Calculated properties

Sn4Ge4Te9S3 in #1, -3% strain applied along the [100] axis | HSE06@PBE (remark: doubtful: the k-points may have missed a band edge, or a crossing of bands) | calculated band gap E_g: 0.71 eV
HfSiO4 in I41/amd | PET-MAD-S 1.6 (machine-learned potential) (remark: without LO-TO splitting) | maximum zone-center phonon frequency (no LO-TO splitting): 1000 cm⁻¹ [observed: highest zone-centre phonon 1022 cm⁻¹ (powder, Raman spectroscopy)]
Pb5STe4 in #139 | PET-OMAD-S (machine-learned potential) | softest optical mode frequency at q = 0 (negative if unstable): -85.48 cm⁻¹
La2Sc2FeRh in #62 | DFT (PBE) | largest atomic spin magnetic moment: 1.210 μ_B
Tl2InI3 in #65 | DFT (PBEsol) | cell volume per atom: 34.9 Å³ per atom
CoSb6Se2 in #189 | DFT (LDA) | crystal density: 7.553 g/cc | average distance from each atom to its closest neighbor: 2.834 Å | length of lattice vector a: 7.988 Å | c-axis length: 3.770 Å | avg. NN distance at the Se site (9 neighbors): 3.166 Å
Fe2NiPtB4 in #6, under biaxial strain of -3% in the (001) plane | DFT (PBEsol) | maximum distance from B to its first-shell neighbors: 2.442 Å | (001) out-of-plane strain: 5.004 %
Cs2NaAlCl6 in Fm-3m | rVV10 | calculated band gap E_g: 4.03 eV
Mo4S5Se3 in #156, under biaxial strain of -1% in the (0001) plane | PBE+D3(BJ) | cell volume per atom: 17.9 Å³ per atom
InGa3TeSe3 in P3m1, +3% biaxial strain in the (0001) plane | hybrid DFT (HSE06) (remark: doubtful: the gap is so narrow that the bands may be crossed or inverted) | calculated lowest direct band-gap energy E_dir: 0.167 eV
YNbO4 in #115, pressurized to 1.5 GPa | DFT (LDA) (remark: doubtful) | average distance from each atom to its closest neighbor: 2.066 Å | shortest bond length from O to its first coordination sphere: 1.992 Å
Ni2GeSi in Pmc21, -3.6% uniaxial strain along [100] | DFT (PBEsol) | maximum distance from Si to its first-shell neighbors: 2.724 Å | mean ε_trans: 1.687 %
MgCdZn2O4 in #38, under biaxial strain of +1.2% in the (001) plane | PBEsol+D3 | cell volume per atom: 13.3 Å³ per atom
Cs2AgInCl6 double perovskite in #225, -2% strain applied along the [111] axis | DFT (PBEsol) | strain energy: 1.164 meV atom⁻¹ | uniaxial stress (+ tensile, − compressive): -0.623 GPa
Ta2CSi in #166 | PET-MAD-S 1.6 (machine-learned potential) | cell volume per atom: 13.7 Å³ per atom
CuGaBr4, 2D sheet | DFT (PBE) | electron affinity (EA): 4.75 eV